Calculated properties

With r2SCAN meta-GGA, we obtain for monoclinic bismuth magnesium fluoride BiMgF5 in C2/c, #15 a calculated Eg (direct) of 5.74 eV and a calculated E_gap with SO coupling of 4.73 eV.
Calculations on CrSb2S4Br in C2/m with HSE06 hybrid DFT yield a calculated Eg (direct) of 1.66 eV and a calculated E_gap with SO coupling of 1.64 eV.
Calculations on tetragonal rubidium sodium tantalum oxide RbNa2TaO4 in I-42m, #121 with HSE06 hybrid DFT yield a calculated Eg (direct) of 5.70 eV, a calculated E_gap with SO coupling of 5.57 eV and a calculated minimum direct band gap with spin-orbit coupling of 5.68 eV.
Calculations on monoclinic lead mercury chloride Pb2HgCl4 in C2/m, #12 with HSE06 hybrid DFT yield a calculated Eg (direct) of 2.32 eV, a calculated E_gap with SO coupling of 2.02 eV and a calculated minimum direct band gap with spin-orbit coupling of 2.02 eV.
With HSE06 hybrid DFT, we obtain for rhombohedral cesium beryllium antimonide Cs4BeSb2 in R-3m, #166 a calculated Eg (direct) of 1.92 eV, a calculated E_gap with SO coupling of 1.69 eV and a calculated minimum direct band gap with spin-orbit coupling of 1.75 eV.
Calculations on tetragonal Rb2CdSiTe4 in I-42m, #121 with r²SCAN+rVV10 yield a calculated Eg (direct) of 1.56 eV and a calculated E_gap with SO coupling of 1.19 eV.
With HSE06 hybrid DFT, we obtain for La2BiNiO6 in P21/c a calculated Eg (direct) of 1.29 eV.
Calculations on monoclinic magnesium zirconium titanium nitride Mg3ZrTi2N6 in C2/m, #12 with r2SCAN meta-GGA yield a calculated Eg (direct) of 1.61 eV.
Calculations on orthorhombic ordered InI0.25Br0.75 in Cmmm, #65 with HSE06 hybrid DFT yield a calculated Eg (direct) of 1.38 eV, a calculated E_gap with SO coupling of 1.33 eV and a calculated minimum direct band gap with spin-orbit coupling of 1.33 eV.
Calculations on orthorhombic calcium indium aluminum oxide Ca2InAlO5 in Cmc2_1, #36 with HSE06 hybrid DFT yield a calculated Eg (direct) of 4.79 eV and a calculated E_gap with SO coupling of 4.68 eV.
With GW (G0W0 from HSE06), we obtain for monoclinic magnesium iridium oxide MgIrO4 in P2_1/c, #14 a calculated Eg (direct) of 1.00 eV, a spectral weight of the quasiparticle peak at the VBM of 0.70 and a renormalisation factor Z at the conduction-band minimum of 0.72.
With HSE06 hybrid DFT, we obtain for SrLa2Te4 in I-42d a calculated Eg (direct) of 1.91 eV, a calculated E_gap with SO coupling of 1.60 eV and a calculated minimum direct band gap with spin-orbit coupling of 1.60 eV.
Calculations on hexagonal SrCaSn intermetallic in P-62m, #189 with HSE06 hybrid DFT yield a calculated Eg (direct) of 0.31 eV, a calculated E_gap with SO coupling of 0.27 eV and a calculated minimum direct band gap with spin-orbit coupling of 0.27 eV.
With HSE06 hybrid DFT, we obtain for (NH4)2TeBr6 in Fm-3m a calculated Eg (direct) of 2.69 eV, a calculated E_gap with SO coupling of 2.24 eV and a calculated minimum direct band gap with spin-orbit coupling of 2.58 eV.
With HSE06 hybrid DFT, we obtain for monoclinic calcium chromium ruthenium oxide Ca2CrRuO6 in C2/m, #12 a calculated Eg (direct) of 1.87 eV.
With r²SCAN+rVV10, we obtain for hexagonal rubidium potassium gold phosphide RbK4AuP2 in P6_3/mmc, #194 a calculated Eg (direct) of 0.89 eV and a calculated E_gap with SO coupling of 0.83 eV.
Calculations on Sr2ZnTe2F2 in P-4m2 with HSE06 hybrid DFT yield a calculated Eg (direct) of 2.70 eV, a calculated E_gap with SO coupling of 2.43 eV and a calculated minimum direct band gap with spin-orbit coupling of 2.43 eV.
With HSE06 hybrid DFT, we obtain for Li3MnPtO6 in C2 a calculated Eg (direct) of 0.72 eV.
With HSE06 hybrid DFT, we obtain for rhombohedral yttrium silver titanium selenide Y3Ag3TiSe8 in R-3m, #166 a calculated Eg (direct) of 1.38 eV, a calculated E_gap with SO coupling of 1.26 eV and a calculated minimum direct band gap with spin-orbit coupling of 1.26 eV.
With HSE06 hybrid DFT, we obtain for rhombohedral lithium silver manganese bromide LiAgMn2Br6 in R3, #146 a calculated Eg (direct) of 4.16 eV.
Calculations on SrTa4S8 in C2/m with HSE06 hybrid DFT yield a calculated Eg (direct) of 0.28 eV.
Calculations on monoclinic silver iron fluoride Ag3FeF7 in Cm, #8 with r²SCAN+U yield a calculated Eg (direct) of 0.25 eV.
With HSE06 hybrid DFT, we obtain for triclinic C14H12CdN8S2 in P-1, #2 a calculated Eg (direct) of 3.22 eV and a calculated E_gap with SO coupling of 3.01 eV.
With HSE06 hybrid DFT, we obtain for trigonal TbDyO2Se in P3m1, #156 (remark: 4f levels left out) a calculated Eg (direct) of 3.35 eV.
With HSE06 hybrid DFT, we obtain for triclinic Cs2B4O5(OH)4·H2O in P-1, #2 a calculated Eg (direct) of 6.95 eV and a calculated E_gap with SO coupling of 6.91 eV.
With HSE06 hybrid DFT, we obtain for CaZrRuO6 in P-31c a calculated Eg (direct) of 0.57 eV.
Calculations on orthorhombic ZnFe(O2)F5 in Imma, #74 with HSE06 hybrid DFT yield a calculated Eg (direct) of 4.74 eV.
Calculations on orthorhombic PbClF in Pnma, #62 with HSE06 hybrid DFT yield a calculated Eg (direct) of 5.16 eV, a calculated E_gap with SO coupling of 4.36 eV and a calculated minimum direct band gap with spin-orbit coupling of 4.60 eV. Experiment gives PbClF (P4/nmm) a band gap of 5.2 eV (single crystal, reflection spectroscopy).
With HSE06 hybrid DFT, we obtain for monoclinic C7H13Cl3HgN2 in Cc, #9 a calculated Eg (direct) of 4.48 eV, a calculated E_gap with SO coupling of 4.48 eV and a calculated minimum direct band gap with spin-orbit coupling of 4.50 eV.
With HSE06 hybrid DFT, we obtain for triclinic K2Ga2O(PO4)2 in P-1, #2 a calculated Eg (direct) of 6.13 eV and a calculated E_gap with SO coupling of 5.90 eV.
With HSE06 hybrid DFT, we obtain for trigonal GeAsTe3 in P-31m, #162 a calculated Eg (direct) of 0.80 eV, a calculated E_gap with SO coupling of 0.53 eV and a calculated minimum direct band gap with spin-orbit coupling of 0.58 eV.
With r²SCAN+U, we obtain for NiRhF6 in R-3 a calculated Eg (direct) of 0.47 eV.